First-principles data

HSE06@PBE predicts that monoclinic ordered Sn0.25Ge0.75S0.25Se0.75 in No. 6 (+3% uniaxial strain along [001]) has a calculated smallest direct gap of 1.330 eV.

DFT (r2SCAN) gives GeSc2Se2Te2 in I-4m2 a density of 5.208 g/cm³, a mean distance to the nearest neighbour of 2.779 Å, a lattice constant a of 5.783 Å, a lattice constant c of 10.98 Å and a mean distance from the Sc site to its 6 nearest neighbours of 2.854 Å.

DFT (r2SCAN) gives In3Al2P2As3 in R3m an energy of formation of -0.47 eV/atom.

PBE+U gives monoclinic MnNiMo2O8 in No. 12 a volume of 13.3 Å³/atom.

PET-OMat-S (machine-learned potential) predicts that trigonal TiMoN2 in No. 164 (+1.5% biaxial strain in the (0001) plane, other dimensions held) has an energy relative to the unstrained cell of 8.357 meV/atom and a mean in-plane stress, positive in tension of 8.615 GPa.

DFT (r2SCAN) gives rhombohedral Zn3InAlO6 in No. 160 a density of 5.488 g/cm³, a mean distance to the nearest neighbour of 1.979 Å, a lattice constant a of 3.301 Å, a lattice constant c of 41.75 Å and a mean distance from the Al site to its 6 nearest neighbours of 2.090 Å.

When unstrained SrCO3 (Pnma) is measured, the highest zone-centre phonon is 1546 cm⁻¹ (298 K, Raman spectroscopy). DFT (PBEsol) gives rhombohedral SrCO3 in No. 167 (on the lattice of CaCO3) (remark: without LO-TO splitting) a top optical phonon of 1517 cm-1.

MACE-MPA-0+D3(BJ) (machine-learned potential) gives Al3GaN4 in Pm-3m (+1.5% biaxial strain in the (001) plane) an energy relative to the unstrained cell of 4.780 meV/atom and a mean in-plane stress, positive in tension of 5.724 GPa.

MACE-MPA-0+D3(BJ) (machine-learned potential) predicts that orthorhombic BaPbZr2O6 in No. 25 (remark: without LO-TO splitting) has a top optical phonon of 712 cm-1.

DFT (PBE) gives monoclinic ordered Ta0.25Nb0.75P in No. 9 (Cc order with 38% unlike pairs) an energy of formation of -1.02 eV/atom.

DFT (PBE) predicts that TiSiC2 in P3m1 (+1.2% biaxial strain in the (0001) plane) (remark: doubtful) has a mean electron mass of 0.29 m_e.

MACE-MPA-0 (machine-learned potential) gives monoclinic TiSn3S6Se2 in No. 8 (remark: without LO-TO splitting) a top optical phonon of 303 cm-1.

Measurements on unstrained AuIn2 (Fm-3m) find a density of 10.3 g/cm³. DFT (PBEsol) predicts that AuIn2 in Fm-3m (-0.5% biaxial strain in the (001) plane) has a density of 10.26 g/cm³, a mean distance to the nearest neighbour of 2.820 Å, a shortest distance from Au to its first shell of neighbours of 2.820 Å, a longest distance from Au to its first shell of neighbours of 2.820 Å and a strain normal to the (001) plane of 0.528 %.

r2SCAN+D3(BJ) gives trigonal ordered In0.5Ga0.5S in No. 156 a mean electron mass of 0.20 m_e.

DFT (PBE) gives tetragonal KLaMn2O6 in No. 123 (spins alternating (001) planes) a calculated smallest direct gap of 0.570 eV.

SCAN predicts that GeSe in F-43m has a density of states within about 0.2 eV of the Fermi level of 0.144 states/eV per atom.

Experiment gives KNbO3 (perovskite, Amm2) a bulk modulus of 138 GPa. DFT (PBEsol) predicts that rhombohedral KNbO3 in No. 160 has a bulk modulus of 134 GPa.

r2SCAN+rVV10 predicts that rhombohedral ordered In0.5Ga0.5SbN2 in No. 160 has a density of states within about 0.2 eV of the Fermi level of 0.164 states/eV per atom.

DFT (PBEsol) gives rhombohedral Pb7S4Se3 in No. 166 (-3% uniaxial strain along [11-20], other dimensions held) a mean distance to the nearest neighbour of 2.933 Å, a shortest distance from S to its first shell of neighbours of 2.908 Å and a longest distance from S to its first shell of neighbours of 2.962 Å.

DFT (PBE) predicts that tetragonal CrFeGa2 in No. 123 has a lattice constant a of 2.980 Å, a lattice constant c of 6.024 Å, a density of 7.674 g/cm³, a mean distance to the nearest neighbour of 2.553 Å, a shortest distance from Cr to its first shell of neighbours of 2.671 Å and a longest distance from Cr to its first shell of neighbours of 3.012 Å.

DFT (PBE) gives Ni2Al5 in P63/mmc a density of states within about 0.4 eV of the Fermi level of 0.358 states/eV per atom.

DFT (PBEsol) gives tetragonal Ba2FeNbO6 in No. 123 (-3% biaxial strain in the (001) plane) (remark: not the ground state) a net moment of 0.37 μB/atom.

DFT (PBE) gives rhombohedral ordered Sc0.5Ga0.5N in No. 166 (on the lattice of ScInN2) (remark: doubtful) a mean electronic relative permittivity of 11.63 and a long-wavelength refractive index (mean over directions) of 3.410.

Experiment gives SrFeO3 (Pm-3m) a saturation moment per atom of 0.7 μB (in a saturating field, 4 K, pulsed-field magnetization along [111]). DFT (PBE) predicts that cubic perovskite SrFeO3 (spins ferromagnetic) has a net moment of 0.69 μB/atom.